{"compound": "orthorhombic lead ferrotantalate (Pb2FeTaO6)", "space_group": "Amm2, orthorhombic", "system": "neutral missing O atom (v_O) (next to 2 Ta), supercell size: 30 atoms", "method": "HSE06", "remark": "not the ground state", "computed widest gap near the Fermi level [eV]": 1.213, "computed gap between filled and empty levels [eV]": 1.213, "net spin moment of the cell [μB]": 13, "largest spin moment on one atom [μB]": 4.061}
{"compound": "orthorhombic indium gallium antimonide InGaSb2", "space_group": "Pmn21, orthorhombic", "observed": "Ga0.5In0.5Sb (alloy, F-43m): band gap 0.34 eV", "method": "r2SCAN50", "computed widest gap near the Fermi level [eV]": 2.784, "computed gap between filled and empty levels [eV]": 2.784}
{"compound": "bridgmanite (magnesium metasilicate)", "space_group": "Pnma, orthorhombic", "system": "Mg-site Pt (Pt_Mg), 1 out of 8", "observed": "undoped MgSiO3 (enstatite, Pbca): band gap 8.8 eV (300 K, normal-incidence specular reflectance)", "method": "DD-RSH-CAM", "computed widest gap near the Fermi level [eV]": 5.924, "computed gap between filled and empty levels [eV]": 5.924, "net spin moment of the cell [μB]": 2, "largest spin moment on one atom [μB]": 1.385}
{"compound": "trigonal cadmium mercury selenide Cd7HgSe8", "space_group": "P3m1, trigonal", "system": "neutral missing Se atom (v_Se) (site 6 of 8), supercell size: 48 atoms", "method": "HSE06", "computed widest gap near the Fermi level [eV]": 1.244, "computed gap between filled and empty levels [eV]": 1.244}
{"compound": "rhombohedral scandium thallium indium chloride ScTlIn2Cl6", "space_group": "R3, rhombohedral", "system": "Tl-site Mg (Mg_Tl), 1 out of 4", "method": "LDA", "computed widest gap near the Fermi level [eV]": 1.238, "computed gap between filled and empty levels [eV]": 0.384}
{"compound": "triclinic Hg5ZnSeTe5", "space_group": "P1, triclinic", "system": "neutral missing Hg atom (v_Hg) (site 2 of 5), supercell size: 36 atoms", "method": "HSE06", "computed widest gap near the Fermi level [eV]": 0.316, "computed gap between filled and empty levels [eV]": 0.000}
{"compound": "rhombohedral cesium sodium lead bromide CsNaPb2Br6", "space_group": "R3, rhombohedral", "method": "HSE06", "computed widest gap near the Fermi level [eV]": 3.247, "computed gap between filled and empty levels [eV]": 3.247}
{"compound": "huntite-type YAl3B4O12", "system": "B-site In (In_B) (site 1 of 2), 1 out of 8", "observed": "undoped YAl3B4O12 (R32): optical gap 7.29 eV (vacuum-ultraviolet transmission cutoff)", "method": "HSE06", "computed widest gap near the Fermi level [eV]": 6.287, "computed gap between filled and empty levels [eV]": 6.287}
{"compound": "tetragonal strontium calcium chromium oxide SrCaCr2O8", "space_group": "I-4m2, tetragonal", "method": "DD-r2SCANH", "computed widest gap near the Fermi level [eV]": 5.282, "computed gap between filled and empty levels [eV]": 5.282}
{"compound": "trigonal magnesium zinc selenide MgZnSe2", "space_group": "P3m1, trigonal", "system": "Se-site Sb (Sb_Se) (next to 1 Mg and 3 Zn), 1 out of 18", "method": "HSE03", "computed widest gap near the Fermi level [eV]": 1.510, "net spin moment of the cell [μB]": 1, "largest spin moment on one atom [μB]": 0.254}
{"compound": "Ba2BiTaO6", "space_group": "R-3", "system": "Al substituting for Bi, 1 in 4", "observed": "Ba2BiTaO6 (R-3): band gap 3.2 eV (film, 40 nm, optical absorption)", "method": "HSE06", "computed widest gap near the Fermi level [eV]": 3.859, "computed gap between filled and empty levels [eV]": 3.859}
{"compound": "Sr3GeSe4", "space_group": "Pmn21", "system": "neutral O interstitial, 32-atom cell", "method": "r2SCAN+rVV10", "computed widest gap near the Fermi level [eV]": 1.807, "computed gap between filled and empty levels [eV]": 1.807}
{"compound": "monoclinic strontium copper platinum oxide Sr3CuPtO6", "space_group": "C2/c, monoclinic", "method": "HISS", "remark": "not the ground state; doubtful", "computed widest gap near the Fermi level [eV]": 4.019}
{"compound": "rhombohedral scandium indium nitride Sc4In3N7", "space_group": "R3, rhombohedral", "method": "optB88-vdW", "computed widest gap near the Fermi level [eV]": 1.837, "computed gap between filled and empty levels [eV]": 1.837}
{"compound": "InGa2As3", "space_group": "P31m", "system": "Te substituting for As (next to 4 Ga), 1 in 18", "method": "r2SCAN", "computed widest gap near the Fermi level [eV]": 0.326, "computed gap between filled and empty levels [eV]": 0.000}
{"compound": "trigonal sodium thorium arsenide Na2ThAs2", "space_group": "P-3m1, trigonal", "system": "neutral missing Th atom (v_Th), supercell size: 45 atoms", "method": "r2SCAN", "computed widest gap near the Fermi level [eV]": 1.253, "computed gap between filled and empty levels [eV]": 0.000}
{"compound": "rhombohedral GeSi11", "space_group": "R3, rhombohedral", "system": "Ge-site Sn (Sn_Ge), 1 out of 4", "method": "LDA", "computed widest gap near the Fermi level [eV]": 0.295, "computed gap between filled and empty levels [eV]": 0.295}
{"compound": "Hf2Zr3S7Se3", "system": "Hf-site Sn (Sn_Hf) (next to 2 S and 4 Se) in a sheet, 1 out of 4", "method": "r2SCAN", "computed widest gap near the Fermi level [eV]": 0.884, "computed gap between filled and empty levels [eV]": 0.884}
{"compound": "vacancy-ordered double perovskite Cs2TeBr6", "space_group": "Fm-3m", "system": "Cl substituting for Br, 1 in 24", "observed": "undoped Cs2TeBr6 (Fm-3m): optical gap 1.9 eV (powder, absorption edge)", "method": "r2SCAN+D3(BJ)", "computed widest gap near the Fermi level [eV]": 2.151, "computed gap between filled and empty levels [eV]": 2.151}
{"compound": "rhombohedral magnesium indium chromium sulfide Mg2InCr3S8", "space_group": "R-3m, rhombohedral", "system": "Cr-site Ni (Ni_Cr), 1 out of 6", "method": "HSE06", "remark": "not the ground state", "computed widest gap near the Fermi level [eV]": 0.885, "computed gap between filled and empty levels [eV]": 0.689, "net spin moment of the cell [μB]": 16, "largest spin moment on one atom [μB]": 2.995}
{"compound": "wolframite-type gallium orthotantalate", "system": "Ta-site La (La_Ta), 1 out of 8", "observed": "undoped GaTaO4 (P2/c): band gap 4.61 eV (powder, diffuse reflectance)", "method": "HSE06", "computed widest gap near the Fermi level [eV]": 3.350, "computed gap between filled and empty levels [eV]": 0.830, "net spin moment of the cell [μB]": 2, "largest spin moment on one atom [μB]": 0.459}
{"compound": "tetragonal CaCu2GeS4", "space_group": "I-42m, tetragonal", "system": "S-site Se (Se_S), 1 out of 16", "method": "r2SCAN", "computed widest gap near the Fermi level [eV]": 1.439, "computed gap between filled and empty levels [eV]": 1.439}
{"compound": "rhombohedral InSbO3", "space_group": "R3m, rhombohedral", "system": "Sb-site Ge (Ge_Sb), 1 out of 7", "method": "r2SCAN", "remark": "doubtful", "computed widest gap near the Fermi level [eV]": 1.599}
{"compound": "monoclinic Cd5S3Se2", "space_group": "C2, monoclinic", "system": "neutral S self-interstitial (S_i), supercell size: 30 atoms", "method": "HLE17", "computed widest gap near the Fermi level [eV]": 1.425, "computed gap between filled and empty levels [eV]": 1.425}
{"compound": "MgZrTiO5", "space_group": "Cm", "method": "DD-r2SCANH", "computed widest gap near the Fermi level [eV]": 5.542, "computed gap between filled and empty levels [eV]": 5.542}
{"compound": "orthorhombic strontium aluminum telluride SrAl2Te4", "space_group": "Cccm, orthorhombic", "system": "neutral missing Te atom (v_Te) (site 2 of 2), supercell size: 28 atoms", "method": "PBEsol", "computed widest gap near the Fermi level [eV]": 1.035, "computed gap between filled and empty levels [eV]": 1.035}
{"compound": "cubic strontium gold antimonide Sr2AuSb", "space_group": "Fm-3m, cubic", "system": "neutral missing Sr atom (v_Sr), supercell size: 32 atoms", "method": "TASK", "computed widest gap near the Fermi level [eV]": 1.416, "computed gap between filled and empty levels [eV]": 0.000}
{"compound": "rhombohedral GaAl4P4As", "space_group": "R3m, rhombohedral", "system": "neutral antisite Ga on the As sublattice (Ga_As), supercell size: 70 atoms", "method": "HSE06", "computed widest gap near the Fermi level [eV]": 0.771, "computed gap between filled and empty levels [eV]": 0.000}
{"compound": "S", "space_group": "P32", "system": "Pt substituting for S (site 1 of 2), 1 in 27", "observed": "undoped S (Fddd): band gap 2.65 eV (298 K)", "method": "HSE06+D3(BJ)", "computed widest gap near the Fermi level [eV]": 2.365, "computed gap between filled and empty levels [eV]": 2.365}
{"compound": "RbCu2VS4", "space_group": "Ama2", "system": "P substituting for S (next to 2 Cu and 1 V), 1 in 16", "observed": "undoped RbCu2VS4 (Ama2): band gap 1.45 eV (optical measurement)", "method": "M08-HX", "remark": "doubtful", "computed widest gap near the Fermi level [eV]": 3.069}
{"compound": "orthorhombic strontium calcium titanium oxide SrCaTi2O6", "space_group": "Pmc21, orthorhombic", "system": "O-site S (S_O) (site 4 of 4), 1 out of 24", "method": "r2SCANh", "computed widest gap near the Fermi level [eV]": 3.389, "computed gap between filled and empty levels [eV]": 3.389}
{"compound": "cubic strontium titanium trioxide", "space_group": "Pm-3m, cubic", "system": "Sr-site Ba (Ba_Sr), 1 out of 8", "observed": "undoped SrTiO3 (perovskite, Pm-3m): band gap 3.25 eV (ellipsometry)", "method": "GW (G0W0 from PBE)", "computed widest gap near the Fermi level [eV]": 2.835, "computed gap between filled and empty levels [eV]": 2.835}